DFT results

GaAl2N3 [I4/mmm], +1% uniaxial strain along [100]; DFT (PBEsol); conduction-band effective mass: 0.45 m_0
fcc Al; r2SCAN+rVV10; average volume per atom: 15.8 Å³/atom; vs measured: volume = 16.60 Å³/atom (diffraction)
AlSb [F-43m, cubic], under 2 GPa; PET-OMAD-S (machine-learned potential); average volume per atom: 28.1 Å³/atom; vs measured: AlSb (F-43m) at ambient pressure: volume = 28.86 Å³/atom (diffraction)
C [Fd-3m], -2% biaxial strain in the (001) plane; DFT (PBE); average volume per atom: 5.5 Å³/atom; vs measured: unstrained C (Fd-3m): volume = 5.67 Å³/atom (303 K, diffraction)
YAg [Pm-3m]; PET-OMAD-S (machine-learned potential); average volume per atom: 23.0 Å³/atom; vs measured: volume = 23.52 Å³/atom (diffraction)
L12 Ag3Mg; WC; DOS near EF (about ±0.2 eV): 0.272 states/eV per atom; avg. Fermi velocity vF: 13.13 10⁵ m/s
B2 GaRu [Pm-3m, cubic], -1% isotropic strain within the (110) plane; PET-MAD-S 1.6 (machine-learned potential); E_strain: 2.635 meV atom⁻¹; direction-averaged in-plane stress σip (positive for tension): -3.250 GPa
CuO2Sc [R-3m, rhombohedral], lattice parameters set to CuInO2 values; DFT (PBEsol); calculated band gap: 2.23 eV; vs measured: unstrained CuO2Sc (3-layer polytype, R-3m): optical gap = 3.88 eV (powder, UV-vis absorption spectra)
B6La [Pm-3m, cubic], +3% [001] uniaxial strain; SevenNet-0 (machine-learned potential); average volume per atom: 10.4 Å³/atom; vs measured: unstrained B6La (Pm-3m): volume = 10.26 Å³/atom (diffraction)
Cu2GeMg [Fm-3m, cubic]; LDA (VWN); calculated band gap: 0.00 eV
CaNiBN [P4/nmm]; DFT (PBEsol); phonon-limited basal-plane resistivity at 300 K: 30.04 μΩ-cm; c-axis ρe-ph at 300 K: 129.5 μΩ-cm; electron-phonon interaction constant lambda: 0.286; electronic mean free path ℓ at 300 K: 12.39 nm
TiPdGe [F-43m]; PET-OMat-S+D3(BJ) (machine-learned potential); heat of formation: -0.61 eV atom⁻¹
AsBGaSb [R3m, rhombohedral], +2.4% isotropic strain within the (0001) plane; HSE06@PBE; calculated band gap: 1.13 eV
GaAl2PAs2 [I-4m2]; DFT (PBEsol) (remark: doubtful); conduction-band effective mass: 0.33 m_0
AlB2N3 [I-4m2, tetragonal]; DFT (PBEsol); average volume per atom: 7.3 Å³/atom
zinc-blende ZnS [F-43m]; AM05; calculated lowest direct band-gap energy E_dir: 2.173 eV; vs measured: band gap = 3.54 eV (β, 300 K)